Computed values

Task: estimate the DFT-LDA result for ordered PbGe$_{0.25}$Sn$_{0.75}$ in P2 (+1% uniaxial strain parallel to [001]).
Answer: electronic density of states near the Fermi level (within about 0.2 eV) 0.123 states/eV per atom, strain energy E$_s$ 0.376 meV/atom and uniaxial stress σ (positive in tension) 0.396 GPa

Q: What does rev-vdW-DF2 give for PbSe$_2$Zn in P$\bar{6}$m2 (at 0.5 gigapascals)?
A: The unit-cell edge length a is 4.040 Å, the unit-cell parameter c is 17.19 Å, the crystal density is 5.885 g/cc, the avg. NN distance r$_{NN}$ is 2.582 Å, the shortest bond length from Pb to its first coordination sphere is 2.818 Å and the maximum distance from Pb to its first-shell neighbors is 2.818 Å.

Task: estimate the DFT (PBE) result for CsNiCl3-type Br$_3$CdCs (+1% uniaxial strain parallel to [11$\bar{2}$0]).
Answer: lowest zone-center optical phonon frequency (negative if imaginary) 13.77 cm⁻¹, direction-averaged optical dielectric constant 3.252 and long-wavelength index of refraction (isotropic average) 1.803
Experimentally, unstrained Br3CdCs (hexagonal, P63/mmc) has a refractive index of 1.76 (at 1000 nm).

Task: estimate the HSEsol result for Mo$_2$SSe$_7$Sn$_2$ in P3m1.
Answer: calculated band gap E$_g$ 0.0 eV

Task: estimate the rigid-ion Morse (force field) result for Mg$_4$O$_8$SiSn in F$\bar{4}$3m (under biaxial strain of -1.5% in the (001) plane).
Answer: cell volume per atom 11 Å³ per atom

Task: estimate the DFT (PBE) result for Se$_2$TaTe$_2$W in P$\bar{6}$m2 (remark: doubtful: it includes the strain energy of another functional's geometry).
Answer: formation energy -0.4 eV per atom

Task: estimate the PBE+D3(BJ) result for AgInO2 in P4/mmm.
Answer: formation energy -0.5 eV per atom

Q: What does TPSS give for ordered Sn$_{0.5}$Si$_{0.5}$O$_2$ in Imm2?
A: The cell volume per atom is 22 Å³ per atom.

Q: What does DFT (PBE) give for jacobsite (Fe$_2$MnO$_4$)?
A: The cell volume per atom is 11 Å³ per atom.
As measured, it has a volume of 10.96 Å³/atom (diffraction).

Q: What does PET-OMAD-S (machine-learned potential) give for TiAgSi2 in P4/nmm?
A: The formation energy is -0.3 eV per atom.

Q: What does SCAN give for C$_2$MoTa in R$\bar{3}$m?
A: The electronic density of states near the Fermi level (within about 0.2 eV) is 0.429 states/eV per atom and the Fermi-surface average of v$_F$ is 5.911 10⁵ m/s.

Task: estimate the PBE0@PBE result for ordered W$_{0.5}$Mo$_{0.5}$O$_3$ in Cmcm (100% unlike-species pairs, Cmcm ordering).
Answer: calculated band gap E$_g$ 2.3 eV